Simulation summary

β-Ge3N4 (P63/m) ((0001)-plane biaxial strain: -1.2%) was studied in GGA-PBEsol, where its elastic strain energy equals 4.565 meV atom⁻¹ and its mean biaxial stress (tension positive) equals -4.978 GPa.
ordered W0.5Mo0.5S2 (P-6m2) was studied in DFT-LDA, where its volume equals 17 Å^3/atom.
Hg2GeSe4 (I-4) (+1.5% biaxial strain in (100), no Poisson relaxation) was studied in HSE06@PBE, where its theoretical minimum vertical band gap equals 1.144 eV. When unstrained Hg2GeSe4 (low-temperature tetragonal, I-4) is measured, the band gap is 1.17 eV.
TaLi2 (Cmmm) was studied in GGA-PBE (remark: doubtful: it includes the strain energy of another functional's geometry), where its formation energy equals 0.4 eV/atom.
ordered Sn0.5Ge0.5 (P2/c) was studied in DFT-LDA, where its volume equals 22 Å^3/atom.
Na2ScBiSb (P4/nmm) ((001)-plane biaxial strain: +0.8%) was studied in GGA-PBEsol (remark: doubtful), where its elastic strain energy equals 1.035 meV atom⁻¹.
TaTi3C4 (Pm-3m) was studied in SevenNet-0 (machine-learned potential) (remark: without LO-TO splitting), where its highest-frequency Γ mode without LO–TO splitting equals 640 cm⁻¹.
RuCoNi (P3m1) ((0001)-plane biaxial strain: +2%) was studied in WC, where its D(E) averaged from about 0.2 eV below to about 0.2 eV above EF equals 1.470 states/eV per atom, its average Fermi velocity equals 2.923 10⁵ m/s, its spin polarization ratio near the Fermi energy equals -18.97 % and its largest on-site spin moment equals 1.400 μB.
ordered AlP0.5As0.5 (P3m1) was studied in PET-MAD-S 1.6+D3(BJ) (machine-learned potential), where its volume equals 21 Å^3/atom.
Ru3Co (Imm2) (+3% uniaxial deformation along [010], cell otherwise fixed) was studied in DFT-LDA, where its D(E) averaged from about 0.2 eV below to about 0.2 eV above EF equals 1.179 states/eV per atom, its average Fermi velocity equals 3.639 10⁵ m/s and its largest on-site spin moment equals 0.000 μB.
Within GGA-PBEsol, Na2SiO3 (Cmc21) ((010)-plane biaxial strain: -1.2%) (remark: doubtful) is found to have a harmonic average of the effective mass of holes over crystal directions of 3.157 m0.
Within GFN1-xTB (tight binding), ordered W0.75Mo0.25S2 (P-6m2) ((0001)-plane biaxial strain: -1.2%) is found to have a harmonic average of the effective mass of holes over crystal directions of 0.761 m0, an elastic strain energy of 3.556 meV atom⁻¹ and a mean biaxial stress (tension positive) of -2.836 GPa.
Within MACE-MPA-0 (machine-learned potential), B2NP (P3m1) is found to have a bulk elastic modulus of 187 GPa.
4H-SiC (P63mc) (-2.4% [0001] uniaxial strain) was studied in PET-OMat-S (machine-learned potential), where its volume equals 10 Å^3/atom. In experiments on unstrained SiC (24-layer polytype, R3m), the volume is 10.37 Å³/atom (diffraction).
Ag3BO3 (R32) (+2.4% uniaxial strain along [0001], other dimensions held) was studied in GGA-PBEsol, where its elastic strain energy equals 1.293 meV atom⁻¹ and its uniaxial stress (tension positive) equals 1.685 GPa.
Within r²SCAN, InAlPSb (R3m) (-2% biaxial strain in the (0001) plane) is found to have an ε⊥ (normal to the (0001) plane) of 1.093 %.
Within RPBE, ScInO3 (R3c) ((10-10)-plane biaxial strain: +1%) is found to have a volume of 13 Å^3/atom.
Within DFT-LDA, GaB5N4P2 (Cm) (at 1 GPa) is found to have a volume of 12 Å^3/atom.
CdNi4O7 (C2/c) was studied in PBE+U, where its largest on-site spin moment equals 2.000 μB.
Within GGA-PBEsol, MnCo2Ga (Fm-3m) (at the lattice parameters of MnCo2Sb) is found to have a D(E) averaged from about 0.2 eV below to about 0.2 eV above EF of 0.811 states/eV per atom, an average Fermi velocity of 1.861 10⁵ m/s, a spin polarization ratio near the Fermi energy of 36.82 %, a Hill-averaged shear modulus GH of 56.83 GPa, a Hill-averaged Young's modulus of 140.5 GPa and a C11 of 125.3 GPa.
Within LAK, LiCSe2 (P21/c) is found to have a harmonic average of the effective mass of holes over crystal directions of 0.902 m0.
Within r²SCAN, SrAl2HfO6 (P4/mmm) (external pressure of 3 GPa) is found to have a harmonic average of the effective mass of holes over crystal directions of 0.864 m0.
A15 Mo3Ga (external pressure of 4.5 GPa) was studied in GGA-PBE, where its lattice parameter a equals 4.933 Å, its density equals 9.893 g/cc, its mean NN distance equals 2.539 Å, its minimum distance from Ga to its nearest neighbors equals 2.758 Å, its longest Ga–neighbour distance in the first coordination sphere equals 2.758 Å and its volumetric change equals -1.888 %. In experiments on Mo3Ga (β-W type, Pm-3n) at ambient pressure, a = 4.943 Å.
Within Vashishta (force field), SiO2 (I4/mmm) (+1% biaxial strain in the (001) plane) is found to have a volume of 18 Å^3/atom. In experiments on unstrained SiO2 (P3221), the volume is 12.56 Å³/atom (diffraction).